Formula; Symmetry; System; Theory; V/N [A^3/atom]; experiment
InGa4P2Sb3; I-4m2; -; r²SCAN; 26.4; -
Ga6AlAsSb6; Imm2; -; HSE06; 28.0; -
tetragonal Mg4Zn3O7; I4/mmm; ε_biax = -1.5% in the (001) plane; PBEsol; 9.4; -
cubic BaSrAgBi; F-43m; -; HSE06; 35.2; -
cubic TiCr2Mn; F-43m; -; optB88-vdW; 12.1; -
trigonal InAl2N3; P-3m1; under 12 GPa pressure; PET-MAD-S 1.6 (machine-learned potential); 9.2; -
orthorhombic CsRbAu2O4; Amm2; -; HSE06; 23.7; -
rhombohedral Zr2BiSb; R3m; -; r²SCAN; 25.8; -
LaNiAl3; I-4m2; -; HSE06; 19.4; -
rhombohedral GaIn4As3P2; R3m; -; PBEsol; 26.0; -
Ba2Au3Ga; Pmm2; -; PBEsol; 27.0; -
orthorhombic Sc2Se3; Pnma; -; AM05; 20.6; -
hexagonal PtIr2Cu3; P-6m2; ε_biax = +0.75% in the (0001) plane; HSE06; 13.5; -
tetragonal InSn; I41/amd; -; PBEsol; 26.1; -
tetragonal Cs2MgI2Cl2; I4/mmm; -0.75% uniaxial strain parallel to [100]; HISS; 37.1; -
ScSi2; P6/mmm; -; r²SCAN-L; 16.8; volume 14.97 Å³/atom (diffraction)
tetragonal Ti6Rh2Mn3Co; I4mm; -; r²SCAN; 13.5; -
cubic MgHfZn2; Fm-3m; -; HSE06; 17.5; -
La8AgAuAl2; I4/mmm; -; r²SCAN; 30.0; -
orthorhombic TaNb2W2Mo; Cmmm; -; HSE06; 16.6; -
orthorhombic ordered InAs0.5Sb0.5; Pmm2; -; PBEsol; 31.3; -
Pb3Si2C3; Fmm2; -; HISS; 19.0; -
rhombohedral PtNiGe2Si2; R-3m; +1.2% uniaxial strain parallel to [0001]; PBEsol; 15.6; -
cubic Mg2Si; -; -; HSE06; 21.1; volume 21.22 Å³/atom (diffraction)